First-principles data

| crystal | space group | case | method | remark | result | measured |
|---|---|---|---|---|---|---|
| Pb2Sn2S3Se(110) | P4mm | 11.7 Å thick | HSE06 | - | theoretical electronic band gap 1.82 eV | - |
| Sc-Hf-Co compound Sc2Hf2Co3 | R-3m | Zr replacing Sc (ZrSc), 1 in every 8 substituted | r2SCAN-L | - | density of states N(E) averaged over approximately EF ± 0.4 eV 0.622 states/eV per atom | - |
| Pd-Zn-In compound Pd2ZnIn | Fm-3m | neutral Pd vacancy (VPd), 32-atom supercell | HSE06 | - | density of states N(E) averaged over approximately EF ± 0.4 eV 0.259 states/eV per atom | - |
| Mo3VS3Te5 | P1 | neutral interstitial S (S_i), 24-atom supercell, referenced to the pure elements | LDA | doubtful: it includes the strain energy of another functional's geometry | formation enthalpy -0.14 eV | - |
| ordered In0.5Ga0.5P | Cm | - | HSE06 | - | theoretical electronic band gap 1.83 eV | In0.5Ga0.5P (alloy, F-43m): band gap = 1.9 eV (295 K) |
| Hf2Zr2C3 (hafnium zirconium carbide) | P-1 | - | MACE-MPA-0 (machine-learned potential) | - | B0 193 GPa | - |
| AgGaBr2I2 | P1 | neutral Ga antisite on the Ag site (GaAg), 30-atom supercell, referenced to the pure elements | r²SCAN | - | formation enthalpy 0.27 eV | - |
| Cu2SnP2 (copper tin phosphide) | P-3m1 | (10-11) slab, 5.9 Å thick | HSE06 | doubtful: it includes the strain energy of another functional's geometry | surface energy γ 0.51 J m⁻² | - |
| perovskite-type LaRh3B | - | Al replacing B (AlB), 25% Al-doped | PBEsol | - | density of states N(E) averaged over approximately EF ± 0.4 eV 0.643 states/eV per atom | - |
| rutile MoO2(101) | - | 10.4 Å thick | r²SCAN | doubtful: differences from other cells or methods may come from unequal k-meshes, smearings or other settings | largest atomic spin magnetic moment 1.379 μ_B | - |
| Ti-V-Al compound TiVAl2 | I4/mmm | - | PET-OMat-S (machine-learned potential) | - | min. optical phonon freq. at Γ (imag. as negative) 149.3 cm-1 | - |
| Ti-Co compound TiCo3 | P6_3/mmc | - | PBEsol | - | average volume per atom 11.2 Å³/atom | TiCo3 (Pm-3m): volume = 11.38 Å³/atom (diffraction) |
| NbPd2Al3 | P4/mmm | - | MS-PBEl | - | density of states N(E) averaged over approximately EF ± 0.2 eV 0.322 states/eV per atom | - |
| SrTaNO2 | I4cm | Ba replacing Sr (BaSr), 1 in every 8 substituted | HSE06 | doubtful: it includes the strain energy of another functional's geometry | substitutional energy 0.29 eV | - |
| cubic ZrAl3(111) | - | 7.1 Å thick | HSE06 | - | theoretical electronic band gap 0.00 eV | bulk ZrAl3 (tetragonal, I4/mmm): band gap = 0 eV (a metal, no gap) |
| PbAt2 | P6_3mc | ultrathin sheet, layer number N = 1 | rVV10 | - | theoretical direct band gap 2.245 eV | - |
| Ba-Sr compound Ba5Sr2 | R-3m | (11-20) slab, 6.8 Å thick | HSE06 | doubtful: it includes the strain energy of another functional's geometry | surface energy γ 0.30 J m⁻² | - |
| InSe3 (indium selenide) | P1 | ultrathin sheet, layer number N = 1 | HSE06+D3 | - | theoretical electronic band gap 1.88 eV | - |
| Ta4MoSe10 (tantalum molybdenum selenide) | Cm | Nb replacing Ta (NbTa) (site 3 of 4), 1 in every 12 substituted | r2SCAN+D3(BJ) | - | substitutional energy -0.18 eV | - |
| TiV3O6 (titanium vanadium oxide) | R3m | Mg replacing vanadium (Mg_V) (site 1 of 3), 1 in every 9 substituted | r²SCAN | doubtful: the cells may be in different spin or electronic states, so their differences needn't come from the stated change | density of states N(E) averaged over approximately EF ± 0.4 eV 0.311 states/eV per atom | - |
| W-Ni compound W7Ni6 | R-3m | - | PET-OMat-S (machine-learned potential) | without LO-TO splitting | ω_max(Γ) 385 cm-1 | - |
| BaAgInP2 (barium silver indium phosphide) | C2/m | (100) slab, 12.9 Å thick | MS-B86bl | doubtful: it includes the strain energy of another functional's geometry | surface energy γ 0.25 J m⁻² | - |
| SnGe4Si | P1 | neutral Ge antisite on the Si site (GeSi) (next to 2 Ge and 2 Sn), 24-atom supercell, referenced to the pure elements | LDA | doubtful: it includes the strain energy of another functional's geometry | formation enthalpy -0.14 eV | - |
| CsYZnSe3 (cesium yttrium zinc selenide) | Cmcm | N replacing Se (NSe) (4-fold site), 1 in every 18 substituted | DD-RSH-CAM | doubtful | net μ_spin per cell 1 μ_B | - |